Computed values

We ran r2SCAN+D3(BJ) on TeSe3O8 [Pm] and found that its cell volume per atom is 14 A^3/atom.
When NiC2N2SeS [#8] is calculated with optB86b-vdW, the maximum spin magnetic moment on a single atom is 1.270 Bohr magnetons.
In experiments on unstrained GeSe2 (amorphous), the density is 4.16 g/cm³ (293 K). When GeSe2 [P63mc] (-3% biaxial strain in the (0001) plane) is calculated with r2SCAN+rVV10, the unit cell dimension a is 3.489 Å, the unit-cell parameter c is 12.52 Å, the calculated density is 5.799 g cm⁻³, the avg. NN distance rNN is 2.522 Å, the min. Se–1NN distance is 2.522 Å and the distance from Se to its farthest first-shell neighbor is 2.523 Å.
When TaFe2Rh [I4/mmm] is calculated with PBEsol, the formation energy is -0.2 eV atom⁻¹.
Experiment gives unstrained Sr2Sb2O2S3 (P21/c) a band gap of 2.44 eV (powder, diffuse reflectance). We ran PBEsol on Sr2Sb2O2S3 [#12] ((001) biaxial strain, ε = +2.4%) and found that its calculated Eg^dir is 1.020 eV.
We ran PBEsol on SnCo3Ge2 [#191] and found that its electronic DOS in a window of about ±0.2 eV centered on the Fermi energy is 0.386 states/eV per atom, its GH is 101.5 GPa, its aggregate Young's modulus Y (VRH) is 254.3 GPa, its C11 is 323.9 GPa, its C12 is 111.6 GPa and its C13 is 86.82 GPa.
In experiments on CaCO3 (R-3c) at ambient pressure, the volume is 12.25 Å³/atom (295 K, diffraction). We ran LDA on calcite calcium carbonate (under 5 GPa pressure) and found that its cell volume per atom is 11 A^3/atom.
We ran LDA on scheelite-type scandium vanadate [#88] and found that its formation energy is -3.2 eV atom⁻¹.
When Y2LuInO [#123] is calculated with mBEEF, the formation energy is -1.5 eV atom⁻¹.
When Ti4AlAsN2 [#187] is calculated with SCAN, the calculated band gap Eg is 0.0 eV.
When RbLiMgSe2 [I-4m2] is calculated with vdW-DF-cx, the cell volume per atom is 26 A^3/atom.
When HfMoV4 [#216] is calculated with PET-OMat-S (machine-learned potential), the min. optical phonon freq. at Γ (imag. as negative) is 158.2 1/cm.
When HfTa2O7 [#205] is calculated with PBEsol, the compression modulus is 56 GPa.
Experiment gives unstrained Cu3Sn (Pmmn) a volume of 14.05 Å³/atom (diffraction). We ran r²SCAN on epsilon-Cu3Sn [Pmmn] (-2.4% biaxial strain in the (010) plane) and found that its cell volume per atom is 14 A^3/atom.
When KLaSSe [R3m] is calculated with N12, the cell volume per atom is 30 A^3/atom.
We ran PBEsol on Cu4SnGeS6 [Cm] (+2% biaxial strain in the (100) plane) and found that its min. optical phonon freq. at Γ (imag. as negative) is 61.80 1/cm.